PBE+D3(BJ) run on antifluorite lithium sulphide [#225] finished: volume = 14.7 Å3/atom [experimental value: volume 15.62 Å³/atom (diffraction)]
r2SCAN run on AlWRuC [P-6m2] finished: volume = 12.2 Å3/atom
PBE run on InOF (indium oxyfluoride) [#166] finished: volume = 12.2 Å3/atom [experimental value: InOF (Fddd): volume 12.48 Å³/atom (diffraction)]
AM05 run on CaCAs2 [R-3m] finished: volume = 29.9 Å3/atom
PBE run on defect chalcopyrite zinc gallium telluride [#82] finished: volume = 31.6 Å3/atom
PBE run on Ta3V [#225] finished: volume = 17.2 Å3/atom
PET-OMat-S+D3(BJ) (machine-learned potential) run on YScAl2N4 [#99] finished: volume = 10.9 Å3/atom
PBE run on TiW3 [#65] finished: volume = 16.1 Å3/atom
PBEsol run on perovskite KTO, pressure: 20 GPa finished: volume = 11.7 Å3/atom [experimental value: KTaO3 (Pm-3m) at ambient pressure: volume 12.69 Å³/atom (298 K, diffraction)]
PBE run on sphalerite (zinc sulphide) finished: volume = 20.2 Å3/atom [experimental value: volume 19.78 Å³/atom (diffraction)]
LDA run on MgCdSe2 [R-3m] finished: volume = 20.6 Å3/atom
Tersoff (force field) run on ordered Ge0.75Si0.25 [#115], ε_[001] = +4.5%, uniaxial finished: volume = 22.4 Å3/atom
SevenNet-l3i5 (machine-learned potential) run on ZrHfC [R3m] finished: volume = 17.5 Å3/atom
PET-OMAD-S (machine-learned potential) run on alpha-ThSi2-type calcium disilicide finished: volume = 20.0 Å3/atom [experimental value: CaSi2 (P-3m1): volume 22.25 Å³/atom (diffraction)]
AM05 run on ZrSiC2 [#156] finished: volume = 13.2 Å3/atom
PBE run on 3C-silicon carbide [#216] finished: volume = 10.5 Å3/atom [experimental value: volume 10.35 Å³/atom (diffraction)]